First-principles data

Pb3P4 (P-43m) by PBEsol -> energy of formation 0.39 eV per atom
MnNiCu2 (I4/mmm) by LDA (remark: doubtful: it includes the strain energy of another functional's geometry) -> energy of formation 0.13 eV per atom
ScSi2 (Cmcm) by PET-OMAD-S (machine-learned potential) -> energy of formation -0.63 eV per atom
HgTl2SnI4 (C2/m) by OFR2 -> energy of formation -0.66 eV per atom
Ag2HgSnS2TeSe (P1) by r2SCAN -> energy of formation -0.27 eV per atom
CaZnSi (P6_3/mmc) by r2SCAN -> energy of formation -0.53 eV per atom
HfAgIn (P6_3/mmc) by WC (remark: doubtful: it includes the strain energy of another functional's geometry) -> energy of formation -0.14 eV per atom
ordered Rb0.5Li0.5Br (Immm) by vdW-DF2 -> energy of formation -1.98 eV per atom
Cs2AlF5 (P4/mmm) by r2SCAN -> energy of formation -3.53 eV per atom
NaGaGeSeS3 (P1) by LDA (remark: doubtful: it includes the strain energy of another functional's geometry) -> energy of formation -0.70 eV per atom
Sr2Ag3In (Cm) by rev-vdW-DF2 -> energy of formation -0.33 eV per atom
Be5MgS4Te2 (P3m1) by LDA (remark: doubtful: it includes the strain energy of another functional's geometry) -> energy of formation -0.85 eV per atom
CaMgScWO6 (Cm) by HSE06 -> energy of formation -2.74 eV per atom
ScIr3Al2 (P4/mmm) by HSE06 (remark: doubtful: it includes the strain energy of another functional's geometry) -> energy of formation -1.17 eV per atom
W2IrRh (Cmmm) by r2SCAN -> energy of formation -0.23 eV per atom
AgCd2GaS4 (I-42m) by PET-OMat-S (machine-learned potential) -> energy of formation -0.58 eV per atom
Li2TaNbO6 (Amm2) by vdW-DF2 -> energy of formation -2.87 eV per atom
LaRu2Ge2 (I4/mmm) by WC -> energy of formation -0.69 eV per atom
YTiPO (P4/nmm) by r2SCAN -> energy of formation -2.33 eV per atom
LiMn2IO6 (R3) by r2SCAN+rVV10 -> energy of formation -1.51 eV per atom
Ba4Si2Se3S5 (P1) by PBEsol -> energy of formation -1.60 eV per atom
GaNbO4 (I-4m2) by r2SCAN -> energy of formation -2.54 eV per atom
ordered Sn0.6Si0.4 (R-3m) by r2SCAN+SOC -> energy of formation 0.13 eV per atom
CsCl-type CoHf by optPBE-vdW (remark: not the ground state) -> energy of formation -0.42 eV per atom [expt.: formation enthalpy = -85.6 kJ/mol (298 K, direct synthesis calorimetry)]